When orthorhombic GdY3Cu2O8 (Amm2, orthorhombic) (+2% strain applied along the [010] axis) is calculated with r2SCAN, the largest spin moment on one atom is 6.912 μB, the energy relative to the unstrained cell is 5.583 meV/atom and the uniaxial stress, positive in tension is 7.189 GPa.
When trigonal Cs2NaMnH6 (P-3m1, trigonal) (-3% isotropic strain within the (0001) plane) is calculated with v2-sregTM, the largest spin moment on one atom is 2.003 μB.
When rhombohedral TlCrF6 (R-3, rhombohedral) is calculated with r2SCAN+rVV10, the largest spin moment on one atom is 2.527 μB and the orbital moment of the most magnetic element is -0.028 μB.
When LaCo2SiN (Cmcm) (on the lattice of LaMn2SiN) is calculated with r2SCAN (remark: doubtful: two programs disagree under PBEsol), the largest spin moment on one atom is 1.497 μB.
When monoclinic Na2CuF4 (P21/c, monoclinic) (+2.4% isotropic strain within the (010) plane) is calculated with PBEsol, the largest spin moment on one atom is 0.700 μB, the energy relative to the unstrained cell is 2.815 meV/atom and the mean in-plane stress, positive in tension is 1.723 GPa.
When Pr2Fe2O3Se2 (I4/mmm) is calculated with HSE06, the largest spin moment on one atom is 3.289 μB.
When rhombohedral MnAgF6 (R-3, rhombohedral) is calculated with PBEsol, the largest spin moment on one atom is 2.477 μB.
When cubic Y2MnS4 (Fd-3m, cubic) is calculated with HSEsol, the largest spin moment on one atom is 4.455 μB.
We ran B1WC on trigonal CsScMnI6 (P312, trigonal) (-1.5% isotropic strain within the (0001) plane) and found that its largest spin moment on one atom is 4.453 μB.
When monoclinic CsVAs2O7 (C2, monoclinic) (+4.5% biaxial strain in (010), no Poisson relaxation) is calculated with CAM-B3LYP, the largest spin moment on one atom is 1.868 μB.
We ran r2SCAN+D3(BJ) on VOBr2 (Immm) (spins ferromagnetic) and found that its largest spin moment on one atom is 1.121 μB.
We ran r2SCAN on Na2HgMnCl6 (R3) (spins alternating (10-11) planes) and found that its largest spin moment on one atom is 4.507 μB and its energy relative to the ferromagnetic start is -6.61 meV per Mn atom.
When tetragonal CuSO4 (I-4, tetragonal) (using the AgSO4 cell parameters) is calculated with r2SCAN, the largest spin moment on one atom is 0.703 μB. In experiments on unstrained CuSO4 (Pnma), the ordered moment is 0.83 μB (for Cu, 4.2 K).
When Ba2GdSbO6 (Fm-3m) is calculated with HSE06, the largest spin moment on one atom is 6.831 μB.
When C16H28CuN2O2 (C2/c) (-0.75% biaxial strain in the (100) plane) is calculated with PBEsol+SOC, the largest spin moment on one atom is 0.520 μB and the largest orbital moment on one atom, in size is 0.084 μB.
We ran PBEsol on monoclinic Li2NiBr5 (Cm, monoclinic) (+0.8% isotropic strain within the (010) plane) and found that its largest spin moment on one atom is 0.293 μB, its energy relative to the unstrained cell is 0.191 meV/atom and its mean in-plane stress, positive in tension is 0.174 GPa.
When hexagonal Mn3O (P6322, hexagonal) is calculated with HSE06 (remark: not the ground state), the largest spin moment on one atom is 3.371 μB.
When tetragonal CuF2 (P42/mnm, tetragonal) is calculated with r2SCAN (remark: not the ground state), the largest spin moment on one atom is 0.756 μB. Measurements on CuF2 (monoclinic distorted rutile, P21/c) find an ordered moment of 0.75 μB (for Cu, neutron powder diffraction).
When monoclinic MnF3 (C2/c, monoclinic) (spiral magnetic structure, 90° turn angle) is calculated with PBEsol, the largest spin moment on one atom is 3.589 μB and the energy relative to the parallel start is 98.15 meV per Mn atom. Experiment gives MnF3 (monoclinic, C2/c) an ordered moment of 4 μB (for Mn, neutron diffraction).
We ran PBEsol on NaAc2RuSe6 (Fm-3m) (remark: not the ground state) and found that its largest spin moment on one atom is 0.759 μB.
When Ti2MnPd2CoAl2 (P-4m2) is calculated with LDA (remark: doubtful), the largest spin moment on one atom is 0.000 μB.
We ran LDA on trigonal TiVHf2S8 (P-3m1, trigonal) and found that its largest spin moment on one atom is 1.029 μB.
We ran HSE06 on cubic TiFe4Ir (F-43m, cubic) (↑↑↓↓) and found that its largest spin moment on one atom is 2.925 μB.
When LaCmBr3Cl3 (P-6) is calculated with PBEsol, the largest spin moment on one atom is 6.729 μB.